Computed values

At the r2SCAN level, RbZn2Sb2 [I4/mmm, #139] shows a total magnetic moment per atom of 0.00 μB per atom.
According to Boltzmann equation in PET-MAD, on a structure that the potential relaxed and DFT didn't, KTlGa2Te3 [P2/m, #10] (temperature: 300) has an average phonon thermal conductivity at 300 K from Boltzmann transport with an ML potential of 0.23 W m-1 K-1, a phonon thermal conductivity in the direction of highest conductivity at 300 K from Boltzmann transport calculations with an ML potential of 0.28 W m-1 K-1, a κL along the lowest-κ direction at 300 K (MLIP, BTE) of 0.19 W m-1 K-1, a highest-to-lowest directional ratio of lattice thermal conductivity κl at 300 K obtained by solving the BTE with a machine learning potential (MLP) of 1.46, a Tr(κL)/3 of the isotope-pure crystal at 300 K from the phonon Boltzmann equation with an ML interatomic potential of 0.23 W m-1 K-1 and an average fractional linewidth Γ/ω at T = 300 K from the phonon BTE with an ML potential of 7.64 %.
According to r2SCAN, La2AlI2 [P-3m1, #164] has a cell volume per atom of 38.6 Å^3/atom.
At the HSE06 level, Na2PtO2 [Immm, #71] shows a calculated Eg^dir of 3.26 eV.
At the r²SCAN+D4 level, TiV6O17 [C2/m, #12] shows a formation energy per atom of -2.56 eV per atom.
According to HSE06, ZnInNS [R3m, #160] (carriers: electrons) has a smallest vertical energy difference, up to 5 eV, between the electron band and the next band near the conduction band edge in HSE06 of 1.39 eV.
At the r²SCAN+rVV10 level, CsIn2Sb2(11-21) surface [P-3m1, #164] shows a surface formation energy of 0.38 J m-2.
According to r2SCAN, Mg3SiB4 [P-6m2] has a cell volume per atom of 11.6 Å^3/atom.
According to r2SCAN, Mg2TiO3 [P-1] has a theoretical density of 4.07 g/cc, an energy relative to the most stable decomposition products of 52 meV atom⁻¹ and a cohesive energy per atom of 5.64 eV per atom.
According to r²SCAN+rVV10, Cs2SnCl4(210) surface [I4/mmm, #139] has a surface formation energy of 0.14 J m-2.
At the PBEsol level, LaO(211) surface [Fm-3m, #225] shows a surface formation energy of 1.24 J m-2.
According to HSE06, scheelite-type SrMoO4 [I41/a] (temperature: 300) has a maximum directional lattice thermal conductivity κ_lat at T = 300 K (BTE with HSE06 force constants) of 3.18 W m-1 K-1, a directionally averaged lattice thermal conductivity κL of the isotopically pure crystal at 300 K from the HSE06 phonon BTE of 3.08 W m-1 K-1, a Γ_4ph/Γ_total of heat-carrying modes (300 K, BTE, HSE06) of 9.6 %, a phonon MFP at 50% of cumulative κL at 300 K from the HSE06 Boltzmann transport equation of 11.5 nm, a phonon thermal conductivity along a at 300 K from the BTE with HSE06 force constants of 3.18 W m-1 K-1 and a κ_lat along the b axis at 300 K from the phonon Boltzmann equation in HSE06 of 3.18 W m-1 K-1. As measured, it has a thermal conductivity of 4.2 W/(m K) (in the basal plane, 300 K).
At the r2SCAN level, LiIr2SnSi2 [P6_3/mmc, #194] shows a bulk modulus K of 164 GPa.
At the r2SCAN level, Cu2SiS3 [Imm2, #44] shows a formation energy per atom of -0.54 eV per atom.
At the HSE06 level, rhombohedral GeSe shows a calculated Eg of 0.62 eV. In the lab, GeSe (Pnma) shows a band gap of 1.0 eV (single crystal, optical absorption).
At the PBEsol level, Os4GaSi3 [P4/mmm, #123] shows a shear modulus μ of 116 GPa and a Young's modulus of elasticity of 307 GPa.